Simulation summary

Crystal, Space group, System, Theory, Remark, Result, expt.
CaSrZr2O6, Amm2, -, revPBE, doubtful: it includes the strain energy of another functional's geometry, ΔHf -3.05 eV per atom, -
rhombohedral perovskite cesium tribromogermanate, -, shear strain of +1.5% between the [0001] and [11-20] directions, DFT-PBEsol, -, average nearest-neighbor distance ⟨dNN⟩ 2.867 angstrom; shortest Ge nearest-neighbour distance 2.606 angstrom; distance from germanium to the furthest atom in its first coordination sphere 2.923 angstrom, -
GaAl6PAs6, Imm2, -, DFT-PBEsol, -, "calculated direct gap Eg,dir 1.318 eV", -
CeCdCuO4 (cerium cadmium copper oxide), I4mm, -, SevenNet-0 (machine-learned potential), -, single-crystal elastic constant C11 233.8 GPa; single-crystal elastic constant C12 146.6 GPa; single-crystal elastic constant C13 52.61 GPa; single-crystal elastic constant C33 162.6 GPa; single-crystal elastic constant C44 -11.60 GPa, -
TaReSe4 (tantalum rhenium selenide), P-6m2, -, rev-vdW-DF2, -, ΔHf -0.47 eV per atom, -
ordered Sn0.5Ge0.5, P63mc, uniaxial strain ε = -0.8% along [11-20], DFT (LDA), -, V/N 27.1 Å³ per atom, -
TaW2Mo, C2/m, C2/m order with 67% unlike pairs, r²SCAN+rVV10, -, calculated E_gap 0.00 eV, -
Nb3MoO8 (niobium molybdenum oxide), Cmmm, -, DFT-PBEsol, -, magnetic moment per atom 0.10 Bohr magnetons per atom, -
platinum disulphide, -, two-dimensional structure, DFT-PBE, -, electron affinity (EA) 4.63 eV, -
rubidium fluoride, Fm-3m, uniaxial strain ε = +2% along [110], DFT-PBE, -, "calculated direct gap Eg,dir 6.268 eV", unstrained RbF (Fm-3m): band gap 10.3 eV
zinc(II) sulfate, Pnma, "(100) biaxial strain, ε = -2%", DFT-PBE, -, V/N 11.7 Å³ per atom, unstrained ZnSO4 (Pnma): volume 11.55 Å³/atom (diffraction)
intermetallic Ca3In, Fm-3m, "(001) biaxial strain, ε = -2%", WC, -, V/N 30.7 Å³ per atom, -
In4GaP3As2, R3m, "(0001) biaxial strain, ε = +1.2%", PET-MAD-S 1.6 (machine-learned potential), -, V/N 26.1 Å³ per atom, -
MoSTe, R3m, -, PBE+D3(BJ), -, V/N 20.4 Å³ per atom, -
ordered Hf0.5Ti0.5O2, C2/m, uniaxial strain ε = -3% along [010], DFT-PBEsol, -, distance from titanium to the furthest atom in its first coordination sphere 2.125 angstrom; mean strain normal to the load axis 1.009 %, -
BNT, I-42m, -, SevenNet-0 (machine-learned potential), -, lowest Γ-point phonon frequency excluding acoustic modes (imaginary reported as negative) -162.0 1/cm, -
ordered Hg0.5Zn0.5Se, R3m, "+2.4% (11-20) biaxial strain, out-of-plane dimension fixed", DFT (LDA), -, calculated E_gap 0.00 eV, -
CuO, P42/mmc, -, PW91, -, density of states within about 0.2 eV of the Fermi energy 0.570 states/eV per atom; mean carrier speed at the Fermi energy 2.858 10⁵ m/s, -
ordered InSe0.75S0.25, P3m1, -, r²SCAN+D3(BJ), -, unit-cell parameter a 3.984 angstrom; c-axis length 16.79 angstrom; calculated density 5.239 g/cm^3; average nearest-neighbor distance ⟨dNN⟩ 2.614 angstrom, -
ZrSiGe2, P-4m2, -, DFT-PBE, without LO-TO splitting, highest Γ-point phonon frequency 314 1/cm, -
half-Heusler ScPdSb, -, "(110) biaxial strain, ε = +0.75%", DFT-PBEsol, -, V/N 20.9 Å³ per atom, -
HfNbC2 (hafnium niobium carbide), P4/mmm, -, DFT-PBEsol, -, calculated density 10.61 g/cm^3; average nearest-neighbor distance ⟨dNN⟩ 2.257 angstrom; unit-cell parameter a 3.200 angstrom; c-axis length 4.514 angstrom; mean Nb-site bond distance (CN = 6) 2.261 angstrom, -
TaMoN2, Pmm2, -, MACE-MPA-0 (machine-learned potential), -, lowest Γ-point phonon frequency excluding acoustic modes (imaginary reported as negative) 143.5 1/cm, -
TaMo2N3, P-3m1, "+1.5% biaxial strain in the (10-10) plane, other dimensions held", DFT-PBE, -, density of states within about 0.4 eV of the Fermi energy 0.431 states/eV per atom, -
PdAuSn8, C222, -1% biaxial strain in the (001) plane, DFT-PBEsol, doubtful, total energy per atom referenced to zero strain 1.925 meV per atom, -
Mo3S4Se2, -, two-dimensional structure, DFT-PBE, -, "calculated direct gap Eg,dir 1.587 eV", -
MgZn3O4, Cm, +3% biaxial strain in the (001) plane, PW91, -, V/N 12.7 Å³ per atom, -
Sn2GeSeTe2, P-3m1, "(10-10) biaxial strain, ε = -1%", DFT-PBE, -, total energy per atom referenced to zero strain 1.728 meV per atom; mean in-plane normal stress in the tension-positive convention -0.883 GPa, -
intermetallic NbMoCo6, P-6m2, uniaxial strain ε = -2.25% along [0001], DFT (r2SCAN), doubtful, magnetic moment per atom 0.36 Bohr magnetons per atom, -
Hf4C3N, Pm-3m, -, DFT-PBEsol, -, density of states within about 0.2 eV of the Fermi energy 0.173 states/eV per atom, -
In3AlP2As2, Cm, "(001) biaxial strain, ε = -2%", HSE06@PBE, -, "calculated direct gap Eg,dir 1.404 eV", -
TiTaNbN3, C2/c, -, DFT-PBEsol, -, V/N 10.1 Å³ per atom, -